Within GFN1-xTB (tight binding), trigonal Mo₂WNbSe₈ (P3m1, #156) ((0001) in-plane biaxial strain of -3%) is found to have a computed band gap of 0.0 eV.

Within HSE06@PBE, hexagonal ZnO (P6₃mc, #186) is found to have a computed band gap of 2.4 eV. Measurements on ZnO (hexagonal (C6v)) find a band gap of 3.44 eV (single crystal, direct).

rhombohedral ordered Sc₀.₅Ga₀.₅N (R3̄m, #166) was studied in HSEsol, where its computed band gap equals 1.9 eV.

monoclinic Al₂GaInSe₆ (Pm, #6) ([001], [010] shear strain component = +4.5%) was studied in PBE0@PBE, where its computed band gap equals 2.5 eV.

trigonal GaScYN₃ (P3m1, #156) ((0001) in-plane biaxial strain of -2%) was studied in hybrid DFT (HSE06), where its computed band gap equals 1.8 eV.

Within rev-vdW-DF2, monoclinic MgGeO₂ (C2/m, #12) (at 20 gigapascals) is found to have a computed band gap of 2.2 eV.

trigonal ZrSi₅C₆ (P3m1, #156) was studied in HSE03, where its computed band gap equals 1.4 eV.

Within DFT-PBEsol, ZrTiO4 (P21/m) (at 15 GPa) is found to have a computed band gap of 3.0 eV. When ZrTiO4 (alloy, Pbcn) at ambient pressure is measured, the band gap is 3.65 eV (diffuse reflectance at room temperature).

tetragonal Sn₂PbBaO₆ (P4/mmm, #123) (P4/mmm-type order, 67% pairs of dissimilar atoms) was studied in SCAN, where its computed band gap equals 1.2 eV.

Within HSE06+D3(BJ)-ATM, rhombohedral LuYO₃ (R3̄c, #167) (in the unit cell of LaLuO₃) is found to have a computed band gap of 4.7 eV.

AlTa₄C₃ MAX phase (+2.4% (0001) biaxial strain, out-of-plane dimension fixed) was studied in DFT-PBE, where its computed band gap equals 0.0 eV. Experiment gives unstrained AlTa4C3 (β, P63/mmc) a band gap of 0 eV (metallic, no gap).

A two-dimensional crystal of TiPbTe₃ was studied in rev-vdW-DF2, where its computed band gap equals 0.0 eV.